Simulation summary

Al8P3As5 (R3m), +2% biaxial strain in the (0001) plane by PBEsol → lattice parameter along the a axis 4.040 angstrom, lattice constant c 76.80 angstrom, mass per unit volume 3.136 g/cc, ⟨d_NN⟩ 2.425 angstrom, shortest As–neighbor distance in the first coordination shell 2.460 angstrom, largest As–ligand distance in the first coordination shell 2.470 angstrom
ordered HfS₁.₇₅Se₀.₂₅ (P3m1) by PBE+D3(BJ) → hole eff. mass (directional harmonic avg.) 0.635 m_e, Voigt–Reuss–Hill shear modulus 27.72 GPa, Hill-averaged Young's modulus 67.00 GPa, elastic stiffness coefficient c11 140.2 GPa, elastic stiffness coefficient c12 25.62 GPa
AsGeSe, two-dimensional crystal, +2% in-plane uniaxial strain perpendicular to the shortest lattice vector by PBE → strain energy per atom 1.258 meV atom⁻¹, uniaxial stress (tension positive) 0.502 N/m
ordered Ba₀.₅Sr₀.₅TiO₃ (P4/mmm), ε_[100] = -1.2%, uniaxial by RPBE → atomic volume 12.8 Å³/atom
MgLiSn intermetallic (F4̄3m) by PET-OMAD-S (machine-learned potential) → polycrystalline longitudinal sound velocity 3.649 km/s, S-wave velocity of the polycrystalline material 1.761 km/s, Debye characteristic temperature from elastic data 212.0 K
BN₂Sc (P6̄m2) by LDA+SOC → calculated E_g 0.00 eV
FeSb₃ (iron antimonide) (Im3̄), ε_[111] = -0.8%, uniaxial by PBE → density of electronic states g(E) within roughly 0.4 eV on either side of the Fermi level 0.735 states/eV per atom, spin polarisation in the vicinity of the Fermi level -68.47 %, maximum site-projected spin moment 1.006 μ_B, strain energy per atom 0.451 meV atom⁻¹, uniaxial tensile stress (negative in compression) -0.731 GPa
ordered Ta₀.₅Nb₀.₅O₂ (P2₁/c), +3.6% isotropic strain within the (100) plane by PBEsol → atomic volume 12.1 Å³/atom
In₂O (indium oxide) (Pn3̄m) by PBE+D4 → total density of states (TDOS) at E_F 0.480 states/eV per atom
ordered Rb₀.₅K₁.₅VF₆ (P4̄m2) by PBE+U → atomic volume 17.3 Å³/atom
YMn2O4 (C2/c), +1% biaxial strain in the (001) plane by SevenNet-0 (machine-learned potential) (remark: not the ground state) → atomic volume 13.5 Å³/atom
Ni₃Pd intermetallic (R3̄m) by MACE-MPA-0 (machine-learned potential) → frequency of the lowest Γ-point optical mode (negative values denote imaginary frequencies) 86.30 cm^-1
ordered Hf₀.₂₅Zr₀.₇₅C (P4/mmm), -0.5% isotropic strain within the (001) plane by PET-MAD-S 1.6 (machine-learned potential) → strain energy per atom 1.058 meV atom⁻¹, average in-plane normal stress (+ tensile, − compressive) -2.621 GPa
Ag₃CuIn₈ intermetallic (C222) by r²SCAN → lattice parameter along the a axis 5.534 angstrom, unit-cell parameter b 9.684 angstrom, lattice constant c 9.710 angstrom, mass per unit volume 8.333 g/cc, ⟨d_NN⟩ 2.855 angstrom
Ga2Al5BN8 (P3m1) by MACE-MPA-0 (machine-learned potential) → E_form -1.06 eV atom⁻¹
half-Heusler LiZnAs (F-43m) by PBEsol → atomic volume 17.0 Å³/atom
TaW2 (Fmmm), +1% uniaxial strain along [100] by SevenNet-l3i5 (machine-learned potential) → strain energy per atom 0.968 meV atom⁻¹, uniaxial tensile stress (negative in compression) 1.839 GPa
Pb₂AlTaO₆ (lead aluminum tantalum oxide) (P4/mmm), -0.5% isotropic strain within the (001) plane by r²SCAN → calculated E_g 1.90 eV
BaZr₃O₆ (barium zirconium oxide) (P4/mmm) by PW91 (remark: doubtful: the cells may be in different spin or electronic states, so their differences needn't come from the stated change) → density of electronic states g(E) within roughly 0.2 eV on either side of the Fermi level 0.540 states/eV per atom
β-SSn (Cmcm), ε_[001] = +1.2%, uniaxial by LDA → hole eff. mass (directional harmonic avg.) 0.116 m_e, strain energy per atom 0.760 meV atom⁻¹, uniaxial tensile stress (negative in compression) 0.880 GPa; vs observed: unstrained SSn (orthorhombic, Pnma): hole mass 0.95 m_e (density-of-states)
Ce3ZrO8 (C2/m), -1.5% biaxial strain in the (100) plane by PBEsol (remark: doubtful) → hole eff. mass (directional harmonic avg.) 1.829 m_e
SnGe2 (Pnnm) by PET-OMAD-S (machine-learned potential) (remark: doubtful: it relaxed to a cell whose proportions differ from the given one's by over 8%; without LO-TO splitting) → highest optical phonon frequency at Γ 212 cm^-1
H₄Si (Cmcm) by PBEsol → atomic volume 6.8 Å³/atom
B1 SSr by r²SCAN → atomic volume 27.6 Å³/atom; vs observed: volume 27.27 Å³/atom (diffraction)